DFT (PBE) gives lutetium scandium manganese silicide (LuSc3Mn4Si4) [Pm] a cell volume per atom of 16.3 Å^3/atom.

r2SCAN meta-GGA gives Ge2Sc2S2Te3 [Cm] (at 3 GPa) a cell volume per atom of 24.7 Å^3/atom.

DFT (PBEsol) predicts that Ti3VO6 [R3] (+2.25% uniaxial strain along [11-20]) has a cell volume per atom of 10.1 Å^3/atom.

DFT (PBEsol) predicts that Mn4GaAlB4 [Cmmm] has a cell volume per atom of 9.0 Å^3/atom.

DFT (PBE) predicts that Si3P4 [P63/m] (at 1 GPa) has a cell volume per atom of 21.6 Å^3/atom.

SevenNet-l3i5 (machine-learned potential) gives intermetallic Fe4Co3 [R3] a cell volume per atom of 11.6 Å^3/atom.

MACE-MPA-0+D3(BJ) (machine-learned potential) gives In2TeSe [Cm] (Cm order with 56% unlike pairs) a cell volume per atom of 32.6 Å^3/atom.

Measurements on NbTe2 (C2/m) find a volume of 26.20 Å³/atom (diffraction). r2SCAN+rVV10 gives NbTe2 [P63/mmc] a cell volume per atom of 26.8 Å^3/atom.